First-principles data

Within HSE06, a neutral Bi vacancy (site 3 of 3) in Ba5Bi3O (Fmmm) (36-atom cell, from the pure elements) (remark: doubtful: it includes the strain energy of another functional's geometry) is found to have an E_f of 1.89 eV.
SrLaGe4 (I-4m2, No. 119) was studied in PBEsol, where its a-axis lattice constant equals 4.477 Å, its c lattice constant equals 14.37 Å, its density equals 5.964 g/cc, its nearest-neighbor distance averaged over all atoms equals 2.718 Å and its minimum nearest-neighbour distance equals 2.409 Å.
A (10-10)-oriented surface of ScCo2 (P63/mmc, No. 194) (12.4-Å-thick slab) was studied in r2SCAN, where its nearest-neighbor distance averaged over all atoms equals 2.513 Å, its film thickness (nucleus to nucleus) equals 11.35 Å and its minimum nearest-neighbour distance equals 2.305 Å.
A neutral Fe-on-Rh antisite in Fe4RhPt (F-43m) (24-atom cell) was studied in HISS (remark: doubtful: the cells may be in different spin or electronic states, so their differences needn't come from the stated change), where its near-Fermi-level density of states (DOS, window half-width ≈ 0.4 eV) equals 0.377 states/eV per atom, its spin polarization ratio near the Fermi energy equals -43.82 % and its total magnetic moment per cell equals 54.5 μ_B.
Within PBEsol, BaAu2Ga2 (I4/mmm, No. 139) is found to have a bulk modulus B of 71 GPa.
Y6FeSb2 (P-62m, No. 189) was studied in optB88-vdW, where its near-Fermi-level density of states (DOS, window half-width ≈ 0.4 eV) equals 1.057 states/eV per atom, its spin polarization ratio near the Fermi energy equals 4.68 % and its maximum local spin moment equals 1.250 μ_B.
Within PBEsol, Cs2AgNbS4 (Fddd, No. 70) is found to have a volume of 31.4 A^3/atom. Measurements on Cs2AgNbS4 (Fddd) find a volume of 32.21 Å³/atom (diffraction).
Within HSE06, a neutral S vacancy (site 5 of 6) in Cd2Zn5S6Se (R3m) (42-atom cell) is found to have a theoretical largest Eg near the Fermi energy of 1.394 eV and a theoretical E_LUMO − E_HOMO of 1.394 eV.
ordered Hf0.5Zr0.5IrSb (P-42m, No. 111) was studied in PBEsol, where its bulk modulus B equals 153 GPa.
Within PBEsol, B5PAs2Sb2 (Imm2) is found to have a min. optical phonon freq. at Γ (imag. as negative) of 96.90 cm⁻¹.
Li replacing Mg in Ca2MgPt4Al3 (P-4m2, No. 115) (1-in-4 replacement) was studied in r2SCAN+D3(BJ)-ATM+SOC, where its near-Fermi-level density of states (DOS, window half-width ≈ 0.4 eV) equals 0.372 states/eV per atom.
Within PBEsol, a (11-20)-oriented surface of PtAu3 (P-6m2, No. 187) (5.6-Å-thick slab) is found to have a surface energy of 1.44 J/m².